Simulation summary

GeHfO3 [Pm-3m], on the lattice of GeTiO3 / PBEsol / theoretical direct gap Eg,dir: 1.809 eV
Co4NiSi10 [Immm], at 8 GPa / PBEsol / average DOS within approximately ±0.4 eV of the Fermi level: 0.276 states/eV per atom
B2 ruthenium aluminide, +2.4% uniaxial strain along [110] / PBEsol / min. optical phonon freq. at Γ (imag. as negative): 297.0 cm-1
rock-salt lanthanum monosulfide [Fm-3m] / LDA / cell volume per atom: 24 Å^3/atom [observed: volume 24.24 Å³/atom (diffraction)]
MgCdZn2O4 [P3m1], at 8 GPa / GW (G₀W₀@PBE) / theoretical direct gap Eg,dir: 1.528 eV
Mg2HfTiO6 [I4mm] / SevenNet-0 (machine-learned potential) / ΔHf: -2.8 eV per atom
RbLiTa2O6 [R32], on the lattice of KLiTa2O6 / HSE06 / theoretical Eg: 3.8 eV
Mn2PtNi5 [P4/mmm] / AM05 / average DOS within approximately ±0.2 eV of the Fermi level: 1.105 states/eV per atom / spin polarization near the Fermi level: 11.55 % / maximum site-projected spin moment: 3.190 μB
W7Mo [P-4m2], +0.8% uniaxial strain along [001] / PBE / cell volume per atom: 16 Å^3/atom
W3Mo5N8 [P-6m2], at 8 GPa / optB88-vdW / average DOS within approximately ±0.4 eV of the Fermi level: 0.385 states/eV per atom
Sr2AlNbO6 (strontium aluminum niobate) [P4/mmm] / rSCAN / harmonic average of the effective mass of holes over crystal directions: 1.274 m_0
PbSc4Te7 [P-3m1] / PBE (remark: doubtful: it includes the strain energy of another functional's geometry) / ΔHf: -1.0 eV per atom
rutile niobium dioxide / PBEsol / average DOS within approximately ±0.2 eV of the Fermi level: 0.520 states/eV per atom
NiAu2Sn [F-43m] / PBE / calculated density: 13.56 g cm⁻³ / mean nearest-neighbor separation: 2.832 Å / lattice parameter a: 6.541 Å / average Ni-site bond length (8 nearest neighbors): 2.832 Å
Li3FeN2 [Ibam], -1.2% uniaxial strain along [010] / PET-OMat-S (machine-learned potential) / cell volume per atom: 9 Å^3/atom
MgSnSi2O7 [C2] / SevenNet-l3i5 (machine-learned potential) / GH: 63.97 GPa / Hill-averaged Young's modulus: 168.0 GPa